DFT results

| Formula | Space group | System | experimental value | Functional | Remark | Result |
|---|---|---|---|---|---|---|
| Pt16BiSb | C2/m | - | - | AM05 | doubtful: it includes the strain energy of another functional's geometry | heat of formation -0.04 eV atom⁻¹ |
| In8S11Br | - | two-dimensional crystal | - | WC | - | calculated widest DOS gap near the Fermi level EF 1.699 eV; calculated gap between the highest occupied and lowest unoccupied levels 0.000 eV |
| ordered W0.75Mo0.25Ge0.5Si1.5 | C2/m, No. 12 | aluminum substitutional on germanium (Al_Ge), Al doping level: 16.7% | - | optB88-vdW | - | average DOS within approximately ±0.4 eV of the Fermi level 0.189 states/eV per atom |
| PdIrTe3(110) | Cmc2_1, No. 36 | thickness t = 8.0 Å | - | DFT (LDA) | doubtful: it includes the strain energy of another functional's geometry | specific surface energy 1.01 J/m^2 |
| Cs2TaBr6 | Fm-3m | (110) surface, 3.8 Å film | - | DFT-HSE06 | doubtful: it includes the strain energy of another functional's geometry | specific surface energy 0.08 J/m^2 |
| Y3Rh(100) | Pnma, No. 62 | thickness t = 10.6 Å | - | DFT-PBEsol | - | specific surface energy 1.32 J/m^2 |
| Cs2Zn2STe2(010) | C2/m, No. 12 | thickness t = 11.0 Å | - | OFR2 | - | IP 4.35 eV |
| SrCaCdP2 | Cmc21 | - | - | DFT (LDA) | doubtful: it includes the strain energy of another functional's geometry | heat of formation -0.99 eV atom⁻¹ |
| KInSbH(11-20) | R3m, No. 160 | thickness t = 9.1 Å | - | HISS | - | calculated band gap 1.86 eV |
| Au3Ag4In2(100) | C2/m, No. 12 | thickness t = 8.8 Å | - | DFT-r2SCAN | - | electron work function 4.23 eV |
| CuMoO4-III | P-1 | (100) surface, 9.3 Å film | - | PET-OMat-S (machine-learned potential) | not the ground state | specific surface energy 1.95 J/m^2 |
| Ca3PtPd2Ni6 | C2/m | - | - | DFT-HSE06 | - | average DOS within approximately ±0.4 eV of the Fermi level 0.304 states/eV per atom; spin polarization ratio near the Fermi energy -28.44 %; largest atomic spin magnetic moment 0.702 Bohr magnetons |
| Co5Si3 | P63/mcm | neutral Si vacancy, 32-atom cell | - | PBEsol+DMFT | - | maximum PM-phase persistent d-shell moment 0.578 Bohr magnetons; max. instantaneous d moment 1.515 Bohr magnetons |
| Nb2Ir6AlSi3 | I4mm, No. 107 | - | - | MACE-MPA-0 (machine-learned potential) | - | speed of sound (shear waves, polycrystal) 2.677 km s⁻¹; θD^el 370.4 K |
| β-W-type Nb3In | - | sodium substitutional on indium (Na_In), 1 out of 8 | - | DFT-HSE06 | - | substitution energy 3.69 eV |
| Cd3Zn3S4Te2 | Cm, No. 8 | neutral cadmium antisite on the tellurium site (Cd_Te) (next to 1 Cd and 3 Zn), periodic cell with 36 atoms | - | B3LYP+SOC | - | calculated widest DOS gap near the Fermi level EF 1.608 eV; calculated gap between the highest occupied and lowest unoccupied levels 1.608 eV |
| Au2In(100) | Cmc2_1, No. 36 | thickness t = 4.4 Å | - | DFT-HSE06 | - | calculated band gap 0.00 eV |
| La3Ru2Sn7 | P2/m, No. 10 | aluminum substitutional on tin (Al_Sn) (site 2 of 4), 1 out of 14 | - | DFT-HSE06 | - | substitution energy 0.31 eV |
| TaMoS2Se2 | P3m1, No. 156 | neutral molybdenum antisite on the selenium site (Mo_Se) (site 1 of 4), periodic cell with 36 atoms | - | r2SCAN+rVV10 | - | mean radial shift ⟨Δr⟩ of the defect's first neighbours (negative if inward) -0.226 Å; max. displacement of host atoms 0.249 Å |
| beta-H2CoO2 | - | two-dimensional crystal, 3 monolayers | - | DFT-r2SCAN | - | electron work function 1.81 eV |
| TiMn2O6(10-10) | P-31m, No. 162 | thickness t = 8.3 Å | - | PET-OMat-S (machine-learned potential) | not the ground state | specific surface energy 1.57 J/m^2 |
| delafossite CuAlO2 | R-3m, No. 166 | zirconium substitutional on copper (Zr_Cu), 1 out of 16 | - | MACE-MPA-0 (machine-learned potential) | - | substitution energy -1.00 eV |
| ScTaRuIr | F-43m, No. 216 | neutral ruthenium antisite on the scandium site (Ru_Sc), periodic cell with 32 atoms | - | DFT-PBEsol | - | average DOS within approximately ±0.4 eV of the Fermi level 0.689 states/eV per atom |
| ZnO2 | Pa-3, No. 205 | germanium substitutional on zinc (Ge_Zn), 1 out of 8 | ZnO2 (Pa-3): band gap 4.6 eV (nanostructure, optical absorption) | DFT (LDA) | - | calculated widest DOS gap near the Fermi level EF 1.873 eV; calculated gap between the highest occupied and lowest unoccupied levels 1.873 eV |
| Hf2Pd9Bi | P4/mmm | neutral C interstitial, 24-atom cell, from the pure elements | - | DFT-PBEsol | - | formation energy 2.86 eV |
| BaNiO2(100) | Cmcm, No. 63 | thickness t = 8.4 Å | - | GAM | - | electron work function 3.36 eV |
| mazorite (Ba3P2O8) | - | scandium substitutional on barium (Sc_Ba) (6-fold site), Sc doping level: 8.33% | - | DFT-r2SCAN | - | total spin magnetic moment of the cell 1 Bohr magnetons |
| PdSeI2(010) | P-1, No. 2 | thickness t = 6.3 Å | - | MGGAC | - | electron work function 5.81 eV |
| BaCrO4 | I4_1/amd, No. 141 | cesium substitutional on barium (Cs_Ba), 1 out of 6 | - | DFT-PBEsol | doubtful | total spin magnetic moment of the cell 0.999 Bohr magnetons; largest atomic spin magnetic moment 0.080 Bohr magnetons |
| Ta2Fe6B | Fm-3m, No. 225 | neutral missing boron atom (V_B), periodic cell with 36 atoms | - | DFT-PBEsol | doubtful | total spin magnetic moment of the cell 10.11 Bohr magnetons |
| BaSn2O3 | Cmcm, No. 63 | - | - | DFT-HSE06 | - | heat of formation -1.85 eV atom⁻¹ |
| A15 Mo3Ge | - | tungsten substitutional on molybdenum (W_Mo), W doping level: 16.7% | - | PBEsol+DMFT | - | maximum PM-phase persistent d-shell moment 0.056 Bohr magnetons; max. instantaneous d moment 1.746 Bohr magnetons |